[PET-MAD-S 1.6 (machine-learned potential)] Na2RbAs [Pmmn, No. 59] (remark: doubtful: it relaxed to a cell whose proportions differ from the given one's by over 8%): V/N = 31.0 Å³/atom
[r²SCAN+rVV10] sigma-Ni2P2O7 (remark: not the ground state): V/N = 10.2 Å³/atom [lab value: volume 10.68 Å³/atom (diffraction)]
[PBEsol] Ag2TeS [Cmc21, No. 36]: V/N = 23.6 Å³/atom
[r2SCAN] PdHf5 [P2/m, No. 10]: V/N = 20.6 Å³/atom
[PBEsol] Pb4Ir [P4/nbm, No. 125]: V/N = 25.7 Å³/atom
[r2SCAN] Co2Si [P63/mmc, No. 194]: V/N = 10.3 Å³/atom [lab value: Co2Si (Pnma): volume 10.89 Å³/atom (diffraction)]
[HSE06] cubic perovskite SnBaO3: V/N = 14.0 Å³/atom [lab value: volume 13.87 Å³/atom (diffraction)]
[PBEsol] hcp Ag: V/N = 16.7 Å³/atom [lab value: volume 17.81 Å³/atom (diffraction)]
[MACE-MPA-0 (machine-learned potential)] NiCo4Ru4Fe [P4/m, No. 83]: V/N = 12.3 Å³/atom
[PET-OMat-S (machine-learned potential)] Al12Sc3ZrHf4 [P1, No. 1]: V/N = 18.7 Å³/atom
[SevenNet-0 (machine-learned potential)] Ni8Te [I4/mmm, No. 139]: V/N = 11.7 Å³/atom
[r2SCAN] Al3CoRhRu [P3m1, No. 156]: V/N = 12.6 Å³/atom